Simulation summary

Within DFT (LDA), CoNiGeSi in P2<sub>1</sub>/m ((001)-plane biaxial strain: -4.5%, cell clamped out of plane) is found to have a DOS near E<sub>F</sub> (about ±0.2 eV) of 0.341 states/eV per atom.

Within DFT-PBE, Cu<sub>2</sub>OSe in P-4m2 ([100]–[001] shear strain: +2.25%) is found to have a DOS near E<sub>F</sub> (about ±0.2 eV) of 0.442 states/eV per atom, a mean Fermi velocity ⟨v<sub>F</sub>⟩ of 4.617 10⁵ m/s, a strain energy of 0.056 meV per atom and a σ<sub>shear</sub> of 0.054 GPa.

Ca<sub>4</sub>PSbO in I4mm was studied in HSE06@PBE, where its calculated bandgap energy equals 1.99 eV.

monoclinic InGaAl₂N₄ in Cm, No. 8 was studied in DFT-PBEsol, where its distance from aluminum to the closest atom in its first coordination shell equals 1.871 Å and its d<sub>max</sub> from Al to its first coordination shell equals 1.976 Å.

Within DFT (LDA), In<sub>2</sub>GaPSb<sub>2</sub> in P3m1 is found to have a compression modulus of 55 GPa.

Within GFN1-xTB (tight binding), In5GaN6 in P31m (+3% uniaxial strain along [1-100], other dimensions held) is found to have a strain energy of 5.604 meV per atom and a uniaxial normal stress (compression negative) of 3.578 GPa.

Within DFT-PBE, Mo5B2Si in I4/mcm (at 15 GPa) is found to have a DOS near E<sub>F</sub> (about ±0.4 eV) of 0.572 states/eV per atom.

Within DFT-PBE, half-Heusler ZrPdSn ((111) plane strained biaxially by -1.5%) is found to have a volume of 21.4 Å3/atom. Experiment gives unstrained ZrPdSn (F-43m) a volume of 21.05 Å³/atom (diffraction).

Sr<sub>2</sub>TiSnO<sub>6</sub> in P4/m ((110)-plane biaxial strain: -2.25%, cell clamped out of plane) was studied in DFT-PBE, where its mean NN distance equals 2.090 Å, its distance from titanium to the closest atom in its first coordination shell equals 1.926 Å and its d<sub>max</sub> from Ti to its first coordination shell equals 1.991 Å.

SnPtS<sub>4</sub> in P-3m1 ((0001) plane strained biaxially by +2%) was studied in PET-OMAD-S+D3(BJ) (machine-learned potential) (remark: doubtful: it relaxed to a cell whose proportions differ from the given one's by over 8%), where its strain energy equals 6.756 meV per atom and its mean in-plane stress σ<sub>∥</sub> (positive = tensile) equals 3.041 GPa.

Within LAK, ThRu<sub>3</sub>Si<sub>2</sub> in P6/mmm is found to have a DOS near E<sub>F</sub> (about ±0.2 eV) of 0.526 states/eV per atom.

Within DFT-r2SCAN, lead zirconate (PbZrO<sub>3</sub>) in Amm2 (uniaxial [010] strain of +2%, laterally clamped) is found to have a direction-averaged hole mass m<sub>h</sub> (harmonic mean) of 0.624 m0, a strain energy of 4.078 meV per atom and a uniaxial normal stress (compression negative) of 4.757 GPa.

Within DFT-PBEsol, InGaAl₂Sb₄ in Pm, monoclinic (-1.5% uniaxial strain along [001]) is found to have a volume of 30.2 Å3/atom.

Within GW (G₀W₀@PBEsol), In2GaAlO6 in R3 is found to have a calculated E<sub>g</sub>^dir of 3.970 eV.

Within PBE+D3(BJ), PbGePAs in R3m is found to have an a-axis lattice constant of 3.927 Å, a c-axis lattice parameter of 25.85 Å, a density of 5.567 g/cm3, a mean NN distance of 2.442 Å, a distance from arsenic to the closest atom in its first coordination shell of 2.516 Å and a d<sub>max</sub> from As to its first coordination shell of 2.516 Å.

Within mBJ, ordered InP<sub>0.25</sub>As<sub>0.75</sub> in I-42m is found to have an electron effective mass of 0.06 m0.

TaVCN in P-6 was studied in vdW-DF2 (remark: doubtful: it includes the strain energy of another functional's geometry), where its formation energy equals -0.65 eV/atom.

Within DFT-PBEsol, tetragonal BaSrHf₂O₆ in P4/mmm, No. 123 (remark: doubtful) is found to have a formation energy of -3.39 eV/atom.

Within DFT-HSE06, cesium hexafluoroarsenate (CsAsF<sub>6</sub>) in R-3 is found to have a calculated E<sub>g</sub>^dir of 7.855 eV.

Ta<sub>3</sub>Mn<sub>3</sub>Al<sub>2</sub> in R3m (with the lattice vectors of V<sub>3</sub>Mn<sub>3</sub>Al<sub>2</sub>) was studied in DFT-PBE, where its DOS near E<sub>F</sub> (about ±0.2 eV) equals 0.833 states/eV per atom, its spin polarisation of the electronic states near the Fermi level equals -15.70 % and its max. atomic spin moment m<sub>s</sub> equals 0.281 Bohr magnetons.

HfNb<sub>3</sub>C<sub>4</sub> in Pmmn was studied in DFT-PBEsol, where its formation energy equals -0.61 eV/atom.

Within DFT-PBEsol, BaAl<sub>2</sub>HfO<sub>6</sub> in P4/mmm (pressurized to 20 GPa) is found to have a dilatation ΔV/V of -7.918 %.

rock-salt InN in Fm-3m (at 6 GPa) was studied in TPSS (remark: doubtful: the gap is so narrow that the bands may be crossed or inverted), where its calculated bandgap energy equals 0.03 eV. In the lab, InN (phase not stated) shows a band gap of 0.7 eV (298 K, low doping, approximate).

Within DFT-PBE, GaAlS3 in Pmn21 is found to have an electron effective mass of 0.31 m0.